Computed values

- AgVF6 (P42/mcm), neutral F vacancy (site 2 of 2), 32-atom cell: DD-PBE0 calculated ε(lowest unoccupied) − ε(highest occupied) 2.335 eV, total spin magnetic moment of the cell 1 μB, max. atomic spin moment m_s 0.809 μB
- Ni6Cu5Al (Immm): PBEsol heat of formation -0.1 eV atom⁻¹
- MoVS3Se (Cm), sheet, 2 layers: r2SCAN+D3(BJ) (remark: doubtful) E_vac − E_F 6.1 eV
- Ga6Ni2Co (P-3m1): HSE06 density of states within about 0.2 eV of the Fermi energy 0.378 states/eV per atom
- Cu21SiGe2 (Immm): WC density of states within about 0.4 eV of the Fermi energy 0.263 states/eV per atom
- Hg3AsS4Br (P6_3mc), Tl substitutional on Hg, 1 in 12: HSE06 calculated largest spacing between adjacent energy levels near the Fermi level 1.017 eV, calculated ε(lowest unoccupied) − ε(highest occupied) 0.000 eV [measured: Hg3AsS4Br (P63mc): optical gap = 2.43 eV (taken as an indirect gap, at room temperature, from a Tauc plot of absorption, on a single crystal)]
- WPt4 (C2/m), Cu substituting for Pt, 1 in 24: PBEsol substitutional energy 0.1 eV
- AgW6, film with its surfaces parallel to the (110) planes, about 8 Å thick ({521} on the underlying cubic axes), with Re for the outermost W: LDA E_vac − E_F 4.7 eV
- CuGePS (R3m): HSE06 (remark: doubtful: it includes the strain energy of another functional's geometry) heat of formation -0.3 eV atom⁻¹
- FeCoScGe2 (I-4m2), (100) surface, 5.8 Å film: LDA (remark: doubtful: it includes the strain energy of another functional's geometry) specific surface energy 2.3 J/m²
- Au2Sb (P6_3/mmc), (0001) surface, 17.1 Å film: LDA (remark: doubtful: it includes the strain energy of another functional's geometry) specific surface energy 1.6 J/m²
- GaNi2Y (P6_3/mmc): MACE-MPA-0 (machine-learned potential) heat of formation -0.6 eV atom⁻¹